First-principles data

Crystal	Symmetry	Case	Method	Remark	Result	measured
LiSb3O8	C2/c	-	r2SCAN	-	calculated Eg^dir 2.22 eV	-
TlScS2	P63/mmc	neutral S vacancy (VS), S-rich conditions	r2SCANh	-	formation energy 3.88 eV	-
CaSc2S4(001) surface	Pnma	-	r2SCAN	-	specific surface energy 0.72 J m-2	-
Zr2Te	C2/m	-	r2SCAN	-	magnetic moment 0.00 μB per atom	-
Ni2Mn3O8	C2/m	neutral O vacancy (VO)	r2SCAN+U	-	ΔM_tot per vacancy 2 μ_B	-
Cu2ZnIn2S5	C2221	-	HSE06	-	V/N 21.2 A^3/atom	-
Bi8In3Nb4PO28	P2/m	-	HSE06	-	calculated E_gap 0.77 eV	-
ordered Hf0.75Zr0.25N	P63/mmc	-	r2SCAN	-	formation energy -1.91 eV/atom	-
Sc2Mg4C	R-3m	-	r2SCAN	-	bulk modulus B 52 GPa	-
HfVGe	I4/mmm	-	PBEsol	-	theoretical density 10.39 g/cc; energy relative to the most stable decomposition products 14 meV atom⁻¹; density of states at the Fermi level 0.49 per eV per atom	-
Cu16Zn8Ge7SiS32	P-42m	-	r2SCANh	-	formation energy -0.62 eV/atom	-
Y2O2(O2)	C2/m	-	a learned potential, harmonic, on a structure that the potential relaxed and DFT didn't	-	wavenumber of the lowest-lying q = 0 optical phonon computed with an ML potential (negative for an unstable mode) 141 cm-1; MLIP highest zone-center phonon frequency without the non-analytical correction 907 cm-1; lowest phonon frequency at cell-doubling wavevectors from a machine-learning potential (negative if imaginary) 84 cm-1; most negative phonon frequency (MLIP, 0 if no imaginary modes) 0 cm-1; phonon ω_max (MLIP) 907 cm-1; MLIP-predicted mean phonon wavenumber 354 cm-1	-
CeMg2Rh(130) surface	Cmcm	-	r2SCAN	-	specific surface energy 1.11 J m-2	-
Cu2CdSiS4	Pmn21	-	DD-r2SCANH with spin-orbit coupling	-	calculated E_gap 2.51 eV	band gap = 2.45 eV (wurtz-stannite, 300 K, indirect)
Au2TiAl	Fm-3m	-	PBEsol	-	shear elastic modulus 27 GPa; Young modulus 75 GPa	-
wolframite NiWO4	-	-	HSE06	-	calculated Eg^dir 4.06 eV	NiWO4 (P2/c): smallest direct gap = 3.0 eV (nanostructure, UV-Vis-NIR absorbance)
4H-SnS2	P63mc	substitutional Ga impurity at the Sn site (GaSn)	r2SCAN+rVV10, against HSE06's band edges	-	distance of the deepest charge transition level from the closer band edge 0.82 eV; donor level below the CBM 1.33 eV; acceptor level above the VBM 0.82 eV; defect capture barrier Eb (classical) 0.42 eV; photon energy at the acceptor emission maximum 0.95 eV	-
K8SrPb3Cl16	C2/m	-	r2SCAN+rVV10	-	formation energy -2.09 eV/atom	-
orthorhombic TmAlO3	-	-	r2SCAN	4f moments left out	magnetic moment 0.00 μB per atom	-
C3H3O3N7	P-1	-	r2SCAN+rVV10	-	shear elastic modulus 9 GPa; Young modulus 22 GPa	-
AcCu3(10-10) surface	P63/mmc	-	r2SCAN	-	F adsorption energy (r2SCAN) -2.762 eV	-
monoclinic Ag2CO3	-	-	r2SCAN	-	ion-clamped dielectric constant (r²SCAN) 4.23	-
V3Cu2	I4/mmm	-	r2SCAN	-	theoretical density 7.28 g/cc; energy relative to the most stable decomposition products -1 meV atom⁻¹; atomization energy per atom 4.36 eV/atom; density of states at the Fermi level 0.62 per eV per atom	-
C40 VSi2(21-31) surface	-	-	r2SCAN	-	specific surface energy 2.22 J m-2	-
Nb5N6	P63/mcm	Rh as a dilute alloying solute	r2SCAN	-	dissolution energy of rhodium 1.66 eV; ΔH_sol(Rh) at saturation 1.79 eV; volume change per Rh solute atom 1.1 Å^3	-
Zr2N2Se	P63/mmc	-	DD-r2SCANH with spin-orbit coupling	-	calculated E_gap 1.23 eV	-
CdBe4Te5	I-4	(312) surface	HSE06, as a correction to r2SCAN+rVV10	-	HSE06 ionization potential 5.63 eV; EA (HSE06, most stable surface) 2.88 eV	-
Ga5As3Te3(13-3) surface	Cm	-	r2SCAN	-	specific surface energy 0.56 J m-2	-
La4N	Pm-3m	ISPIN = 1	r2SCAN	-	theoretical density 6.57 g/cc; atomization energy per atom 4.64 eV/atom; density of states at the Fermi level 1.059 per eV per atom	-
Li2ZnSnS4	Pc	-	r2SCAN+rVV10	-	shear elastic modulus 20 GPa; Young modulus 52 GPa	-
RuZn3	I4/mmm	-	r2SCAN	-	theoretical density 9.13 g/cc; energy relative to the most stable decomposition products -31 meV atom⁻¹; atomization energy per atom 2.85 eV/atom; density of states at the Fermi level 0.20 per eV per atom	-
Y3SbO7	Cmcm	-	a search for surface states (r2SCAN)	-	calculated surface electronic gap from a semilocal exchange-correlation functional 2.89 eV	-